TlBiS2 [R-3m] | DFT-PBE | unit-cell parameter a 4.157 Å | length of lattice vector c 22.355 Å; vs experiment: a = 4.1, c = 21.9 Å (x-ray diffraction)
Na3Li(SO4)2·6H2O [R3c] | vdW-DF3-opt2 | unit-cell parameter a 8.381 Å | length of lattice vector c 30.062 Å; vs experiment: a = 8.44, c = 30.19 Å
C15 ScAl2 [Fd-3m] | RPBE | unit-cell parameter a 7.648 Å; vs experiment: a = 7.58 Å (Cu2Mg type)
B2 ScPt | BEEF-vdW | unit-cell parameter a 3.315 Å; vs experiment: a = 3.268 Å (CsCl type)
B2 ScAl | DFT-PBEsol | unit-cell parameter a 3.345 Å; vs experiment: a = 3.388 Å
Ag2 Ba1 S4 Sn1 [I222, No. 23] | vdW-DF2 | unit-cell parameter a 7.076 Å | b-axis lattice constant 7.581 Å | length of lattice vector c 8.397 Å; vs experiment: a = 6.885, b = 7.122, c = 8.136 Å (single crystal, single-crystal X-ray diffraction, on the paper's own axes)
Nb2 O15 Pb2 Se4 [C2/c, No. 15] | vdW-DF2 | unit-cell parameter a 27.356 Å | b-axis lattice constant 7.217 Å | length of lattice vector c 7.899 Å | unit-cell angle β 94.03 degrees
Cu1 Rb2 S4 V1 [Fddd, No. 70] | r²SCAN0 | unit-cell parameter a 5.449 Å | b-axis lattice constant 13.423 Å | length of lattice vector c 23.501 Å; vs experiment: a = 5.448, b = 13.31, c = 23.431 Å (293 K, diffraction, on the paper's own axes)
antifluorite lithia | rev-vdW-DF2 | unit-cell parameter a 4.604 Å; vs experiment: a = 4.628 Å (antifluorite)
antifluorite sodium selenide [Fm-3m, No. 225] | optB86b-vdW | unit-cell parameter a 6.800 Å; vs experiment: a = 6.823 Å (antifluorite)
haydeeite (Cu3Mg(OH)6Cl2) | vdW-DF3-opt2 | unit-cell parameter a 6.238 Å | length of lattice vector c 5.726 Å; vs experiment: a = 6.273, c = 5.747 Å (293 K, diffraction)
terbium iron garnet (Tb3Fe5O12) | DFT (LDA) | unit-cell parameter a 12.111 Å; vs experiment: a = 12.434 Å (garnet, 290 K, neutron powder diffraction)
layered perovskite Sr2RuO4 [I4/mmm] | DFT-PBEsol | unit-cell parameter a 3.829 Å | length of lattice vector c 12.686 Å; vs experiment: a = 3.87, c = 12.74 Å (K2NiF4 type)
marcasite-type iron diselenide | DFT (r2SCAN) | unit-cell parameter a 4.783 Å | b-axis lattice constant 5.759 Å | length of lattice vector c 3.583 Å; vs experiment: a = 4.789, b = 5.777, c = 3.579 Å (148 K, diffraction, on the paper's own axes)
C3 Fe7 [Pnma, No. 62] | r²SCAN+D3 | unit-cell parameter a 4.484 Å | b-axis lattice constant 6.834 Å | length of lattice vector c 11.773 Å; vs experiment: a = 4.537, b = 6.892, c = 11.913 Å (diffraction, on the paper's own axes)
Ca1 Zn2 [Imma, No. 74] | HSEsol | unit-cell parameter a 4.565 Å | b-axis lattice constant 7.307 Å | length of lattice vector c 7.475 Å; vs experiment: a = 4.591, b = 7.337, c = 7.667 Å (on the paper's own axes)
chalcopyrite ZnSiAs2 [I-42d] | DFT-PBEsol | unit-cell parameter a 5.586 Å | length of lattice vector c 10.912 Å; vs experiment: a = 5.61, c = 10.88 Å (chalcopyrite, 298 K)
Ag5 Cs1 Te3 [P42/mnm, No. 136] | LAK | unit-cell parameter a 15.204 Å | length of lattice vector c 4.743 Å; vs experiment: a = 14.672, c = 4.601 Å (diffraction)
Heusler Ni2TiSn | DFT-PBEsol | unit-cell parameter a 6.040 Å; vs experiment: a = 6.095 Å (full-Heusler cubic, powder)
rocksalt strontia | BEEF-vdW | unit-cell parameter a 5.222 Å; vs experiment: a = 5.156 Å (cubic)
rocksalt hafnium mononitride | DFT (r2SCAN) | unit-cell parameter a 4.519 Å; vs experiment: a = 4.527 Å (powder X-ray diffraction)
KAl3(SO4)2(OH)6 [R-3m] | BLYP | unit-cell parameter a 7.117 Å | length of lattice vector c 18.109 Å; vs experiment: a = 6.97, c = 17.39 Å (alunite)
B10 Ba2 O17 [P-1, No. 2] | HSEsol (remark: it relaxed far from the starting structure) | unit-cell parameter a 6.693 Å | b-axis lattice constant 9.883 Å | length of lattice vector c 10.090 Å | unit-cell parameter α 75.67 degrees | unit-cell angle β 82.60 degrees | lattice angle γ 72.69 degrees
neodymium tetraboride (NdB4) [P4/mbm, No. 127] | HSE06+D3 | unit-cell parameter a 7.143 Å | length of lattice vector c 4.066 Å; vs experiment: a = 7.217, c = 4.102 Å (tetragonal)